Computed values

Within PET-MAD-S 1.6 (machine-learned potential), Cu2GeSiAs4 in I-42m, no. 121 is found to have a cell volume per atom of 21 Å³/atom.
Within PBEsol, Pd2LiSn in Fm-3m, no. 225 is found to have a cell volume per atom of 15 Å³/atom. In experiments on it, the volume is 15.36 Å³/atom (diffraction).
Within HSE06, GaAlP2 in R3m, no. 160 is found to have a cell volume per atom of 20 Å³/atom.
Within GFN1-xTB (tight binding), Sn4SiGe3 in Pmm2, no. 25 is found to have a cell volume per atom of 28 Å³/atom.
Within PBEsol, WMoRu2 in Cmmm is found to have a cell volume per atom of 14 Å³/atom.
IrRu in Pm-3m was studied in r2SCAN, where its cell volume per atom equals 15 Å³/atom.
Within revTPSS, V2CrFe in Fm-3m, no. 225 is found to have a cell volume per atom of 12 Å³/atom.
Within PET-MAD-S 1.6 (machine-learned potential), LiGaSe2 in P-4m2 is found to have a cell volume per atom of 23 Å³/atom. As measured, LiGaSe2 (Pna21) has a volume of 22.98 Å³/atom (diffraction).
In2Al3GaAs4P2 in Cm, no. 8 was studied in r2SCAN, where its cell volume per atom equals 24 Å³/atom.
Within GAM, Ba4Si2SeS7 in P1, no. 1 is found to have a cell volume per atom of 29 Å³/atom.
CaNbO3 in R-3c, no. 167 was studied in SevenNet-0 (machine-learned potential), where its cell volume per atom equals 13 Å³/atom.
GdSiO in C2/m (+1% uniaxial strain along [11-20]) was studied in r2SCANh, where its cell volume per atom equals 18 Å³/atom.